DFT results

When Ca1 F6 Pd1 (space group R-3) (-1% biaxial strain in the (0001) plane) is calculated with HSE06@PBE, the computed band gap is 4.5 eV.
We ran HSEsol on a sheet of TiOCl and found that its computed band gap is 0.0 eV.
When Ge1 Si2 (space group I-4m2) is calculated with HSE06@PBE, the computed band gap is 1.1 eV.
We ran PW91 on C4 Cs4 Cu1 Rh1 (space group P-3m1) and found that its computed band gap is 1.0 eV.
When La2 Ni1 O4 (space group Fmmm) (+4.5% shear strain between [110] and [001]) is calculated with GGA-PBE (remark: doubtful), the computed band gap is 0.5 eV. When unstrained La2 Ni1 O4 (K2NiF4 type) is measured, the band gap is 4.0 eV (stoichiometric).
We ran HSE06@PBE on CuAu-ordered AlInAs₂ (+2.4% biaxial strain in the (001) plane) and found that its computed band gap is 1.3 eV.
We ran MS2 on Co1 Ge1 Pd5 Si2 (space group Amm2) (-3% uniaxial strain along [100]) and found that its computed band gap is 0.0 eV.
When a 2D sheet of Cl1 I1 Tl2 is calculated with GGA-PBEsol, the computed band gap is 2.2 eV.
When Mo3 P1 (space group I-42m) (-3.6% biaxial strain in the (001) plane) is calculated with TPSS, the computed band gap is 0.0 eV. As measured, unstrained Mo3 P1 (I-42m) has a band gap of 0 eV (a metal, no gap).
We ran GW (G₀W₀@PBE) on KF (space group Fm-3m) and found that its computed band gap is 9.8 eV. In the lab, it shows a band gap of 10.7 eV (rocksalt).
When ferroelectric LiNbO3 (space group R3c) (-1% uniaxial strain along [11-20]) is calculated with GGA-PBE, the computed band gap is 3.4 eV. In experiments on unstrained LiNbO3 (trigonal, R3c), the band gap is 4.0 eV.
When O6 Pb2 Ti1 Zr1 (space group Fm-3m) (at 5 GPa) is calculated with PBE+U, the computed band gap is 2.5 eV.
When zinc-blende AlP (space group F-43m) is calculated with PBE0, the computed band gap is 3.0 eV. Experimentally, AlP (F-43m) has a band gap of 2.42 eV (298 K).
When C1 Ge1 Se1 Sn1 (space group R3m) (at 2 GPa) is calculated with HSE, the computed band gap is 0.0 eV.
We ran GGA-PBE on Cs2Pt3S2Se2 (space group Fmm2) and found that its computed band gap is 1.4 eV.
When Sc2InGaN4 (space group Cmmm) is calculated with PBE0, the computed band gap is 2.1 eV.
When CuPt-ordered GaAlAs₂ is calculated with GGA-PBEsol, the computed band gap is 0.6 eV.
We ran GGA-PBEsol on Sn2C (space group Imma) (on the lattice of Ge2C) and found that its computed band gap is 0.0 eV.
We ran PBEsol0 on diamond (C) and found that its computed band gap is 6.0 eV. Experimentally, C (Fd-3m) has a band gap of 5.5 eV (diamond).
We ran HSE06@PBE on a 2D sheet of Ga6 S2 Se1 Te3 and found that its computed band gap is 2.2 eV.
We ran GGA-PBEsol on Ag1 Cl2 Cs1 (space group Cmcm) and found that its computed band gap is 2.2 eV. Experiment gives Ag1 Cl2 Cs1 (Cmcm) an optical gap of 4.38 eV (powder, indirect, microcrystals grown with NaCl additive (Na/Ag = 0.5), Tauc plot).
We ran HSEsol on In1 N3 Sc2 (space group P4/mmm) (+4.5% uniaxial strain along [001], other dimensions held) (remark: doubtful: the step to a band edge, which was taken from another method's bands, may not hold here) and found that its computed band gap is 1.2 eV.
We ran r²SCAN+D3(BJ)-ATM on Hf3 S5 Se3 Zr1 (space group Cm) (+1% biaxial strain in the (100) plane) and found that its computed band gap is 1.0 eV.
We ran GGA-PBEsol on MnZnS2 (space group Cm) (+1.5% biaxial strain in the (001) plane, other dimensions held) and found that its computed band gap is 1.3 eV.